We ran PBEsol+D3(BJ) on zinc-blende InP (F-43m) (at 4 GPa) and found that its mean electron effective mass is 0.08 electron masses. Measurements on InP (cubic, F-43m) at ambient pressure find an electron mass of 0.08 m_e.
We ran PET-OMat-S (machine-learned potential) on zinc-blende ZnS (+3% uniaxial strain along [001]) and found that its mean lattice thermal conductivity at 300 K is 29.23 W/(m K), its lattice thermal conductivity across the c axis at 300 K is 28.39 W/(m K), its lattice thermal conductivity along the c axis at 300 K is 30.93 W/(m K) and its mean lattice thermal conductivity at 300 K with a single isotope of each element is 31.94 W/(m K). As measured, unstrained ZnS (F-43m) has a thermal conductivity of 27 W/(m K) (m-ZnS grade). As measured, unstrained ZnS (cubic, F-43m) has a thermal conductivity of 0.27 W/(cm K) (300 K). As measured, unstrained ZnS (sphalerite, F-43m) has a thermal conductivity of 26.6 W/(m K) (single crystal, 273 K).
When GaAlN2 (No. 160) (at 1.5 GPa) is calculated with PBEsol, the hole mass (harmonic mean over directions) is 0.513 m_e.
We ran PBE on antifluorite Li2S (No. 225) and found that its calculated band gap is 3.40 eV.
When rock-salt LiCl (No. 225) is calculated with PBE+D3(BJ), the shear modulus (Hill average) is 28.18 GPa, the Young's modulus (Hill average) is 67.59 GPa, the elastic constant C11 is 73.82 GPa, the elastic constant C12 is 19.28 GPa and the elastic constant C44 is 28.80 GPa. Experimentally, it has a shear modulus of 19.3 GPa, a Young's modulus of 47.97 GPa (NaCl structure, polycrystal, 298 K, Voigt-Reuss-Hill average of single-crystal constants, from single-crystal elastic constants), a C11 of 49.4 GPa (single crystal, 300 K), a C12 of 22.8 GPa (NaCl structure, single crystal, 298 K, adiabatic, ultrasonic) and a C44 of 24.6 GPa (NaCl structure, single crystal, 298 K, adiabatic, ultrasonic).
We ran PET-OMAD-S (machine-learned potential) on TiPt2Al (P4mm) and found that its elastic constant C44 is 64.94 GPa and its Poisson's ratio (Hill average) is 0.384.
When AlB3N4 (Cm) is calculated with PBEsol, the mean electron effective mass is 0.47 electron masses.
When beta-tin Si (No. 141) is calculated with WC, the density of states within about 0.2 eV of the Fermi level is 0.354 states/eV per atom, the mean Fermi velocity is 12.69 10⁵ m/s and the energy relative to the diamond structure is 216.2 meV/atom.
We ran PBE on Zn3CdO4 (No. 221) and found that its formation energy is -1.11 eV per atom.
When KScO2 (R-3m) is calculated with LDA, the bulk modulus is 120 GPa.
When SnSi5 (No. 119) (-3% biaxial strain in the (001) plane) is calculated with B3LYP, the calculated smallest direct gap is 1.707 eV.
When CsNaI2 (P4/mmm) is calculated with MS2, the calculated band gap is 3.62 eV.
We ran PBE+D3(BJ) on CdCl2 (No. 166) and found that its volume is 24.9 Å³ per atom. When it is measured, the volume is 24.94 Å³/atom (diffraction).
We ran PET-OMAD-S (machine-learned potential) on rock-salt ZrC (Fm-3m) (at 3 GPa) and found that its bulk modulus is 229 GPa. Measurements on ZrC (cubic, Fm-3m) at ambient pressure find a bulk modulus of 223 GPa (293 K, polycrystal average from single-crystal data).
When CsCl-type LiAg (No. 221) is calculated with r2SCAN, the resistivity at 300 K is 7.6 μΩ cm.
We ran PET-OMAD-S (machine-learned potential) on anatase TiO2 (No. 141) (at 2.5 GPa) and found that its bulk modulus is 199 GPa. Measurements on TiO2 (anatase, I41/amd) at ambient pressure find a bulk modulus of 179 GPa.